First-principles data

Compound	Symmetry	System	Theory	Remark	Result	experiment
GaAlK$_{2}$Se$_{4}$	#1	-	PBEsol	-	electron effective mass 0.28 m_0	-
Cu2InAlO4	P2/m	+1% biaxial strain in the (100) plane	PBEsol	-	cell volume per atom 11.9 Å³/atom	-
LuAgS$_{2}$	#166	-	r²SCAN	doubtful	electron effective mass 0.97 m_0	-
CrLiCs$_{2}$H$_{6}$	#164	ferromagnetic	r²SCAN	-	cell volume per atom 17.0 Å³/atom	-
Rb2CuCrCl6	P-3m1	spins parallel	ωB97X	-	maximum spin magnetic moment on a single atom 2.898 μ_B	-
As$_{2}$SSe$_{2}$	#12	at 2 GPa	LDA	-	optical transition energy (median) 2.427 eV	-
Sn$_{3}$Np	#221	ε$_{biax}$ = +1.5% in the (001) plane	HSE06	-	density of states within about 0.4 eV of the Fermi energy 0.508 states/eV per atom; maximum spin magnetic moment on a single atom 3.918 μ_B	unstrained Sn3Np (AuCu3 type, Pm-3m): ordered moment 0.29 μB (for Np, from Mössbauer effect, not neutrons)
hexagonal LiO	-	uniaxially strained by -1.5% along [1-100]	TASK	-	strong-absorption edge at α = 10 × 10⁴ cm⁻¹ 5.805 eV; R(589 nm) 5.390 %; refractive index at a wavelength of 589 nm 1.605; k at 589 nm 0.000; refractive index at a wavelength of 193 nm 1.849; k at 193 nm 0.577	-
Ag$_{2}$YbLiSb$_{2}$	#164	-	r²SCAN	doubtful: the average over energy may be far from the value at the Fermi level itself, and can even change the other way	density of states within about 0.2 eV of the Fermi energy 1.103 states/eV per atom	-
GaNbCN	P-6m2	-	PBEsol	-	density of states within about 0.2 eV of the Fermi energy 0.548 states/eV per atom	-
Fe$_{2}$NbZr$_{3}$	#123	-	PBEsol	-	bulk elastic modulus 155 GPa	-
Pt2VTeSe5	Cm	-	MACE-MPA-0 (machine-learned potential)	-	cell volume per atom 23.6 Å³/atom	-
Rb$_{3}$K$_{3}$H$_{4}$F$_{2}$	#5	-	PBEsol	-	static dielectric constant 9.0	-
Rh$_{2}$NiZr	#47	-	PET-OMat-S (machine-learned potential)	-	formation energy from the elements -0.62 eV/atom	-
Ni$_{3}$Pt$_{4}$Co$_{3}$Mn$_{2}$	#10	-	MACE-MPA-0 (machine-learned potential)	-	bulk elastic modulus 197 GPa	-
Cu$_{5}$Pt$_{4}$Co$_{3}$	#156	uniaxially strained by +1.5% along [11-20]	PBEsol	-	density of states within about 0.4 eV of the Fermi energy 0.760 states/eV per atom; spin polarization near the Fermi level -33.27 %; maximum spin magnetic moment on a single atom 1.836 μ_B; energy difference ΔE with respect to the unstrained lattice 2.424 meV atom⁻¹; uniaxial stress (tension positive) 3.905 GPa	-
Gd2BiO2	I4/mmm	-	PET-OMat-S (machine-learned potential)	-	cell volume per atom 21.4 Å³/atom	-
BiTe	#194	-	r²SCAN	-	density ρ 6.756 g/cc; average nearest-neighbor distance ⟨d$_{NN}$⟩ 3.136 Å; lattice parameter a 5.432 Å; lattice constant c 6.475 Å; shortest Bi nearest-neighbor distance 3.136 Å	BiTe (tsumoite, P-3m1): density 8.16 g/cm³ (measured specific gravity)
Zr6Co4AgAu	I4/mmm	-0.5% uniaxial strain along [001]	HSE06	-	cell volume per atom 17.1 Å³/atom	-
wurtzite ZnS	#186	-	LDA	-	cell volume per atom 18.5 Å³/atom	volume 19.81 Å³/atom (diffraction)
Ir$_{9}$MoV$_{2}$	#123	-	HSE06	-	density of states within about 0.4 eV of the Fermi energy 0.438 states/eV per atom	-
Pt$_{2}$Co$_{4}$Fe$_{2}$Mn	#156	-	HISS	doubtful: the cells may be in different spin or electronic states, so their differences needn't come from the stated change	density of states within about 0.2 eV of the Fermi energy 0.282 states/eV per atom; spin polarization near the Fermi level -21.25 %; maximum spin magnetic moment on a single atom 3.783 μ_B	-
IF5	Cmc21	-	r2SCAN+D3(BJ)	-	cell volume per atom 15.6 Å³/atom	IF5 (C2/c): volume 15.91 Å³/atom (diffraction)
ZrTeSe$_{4}$	#12	ε$_{biax}$ = +3% in the (100) plane	rev-vdW-DF2	doubtful: the gap is so narrow that the bands may be inverted	harmonic mean of the directional hole effective masses 0.465 m_0	-